{"formula": "ordered AlAs₀.₅Sb₀.₅", "sg": "Pmn2₁, No. 31", "xc": "PBEsol", "mean atomic volume [Å3/atom]": 26}
{"formula": "wurtzite CdS", "sg": "P63mc", "case": "+1% uniaxial strain along [0001]", "xc": "PBEsol", "mean atomic volume [Å3/atom]": 25, "experiment": "unstrained CdS (P63mc): volume = 25.12 Å³/atom (diffraction)"}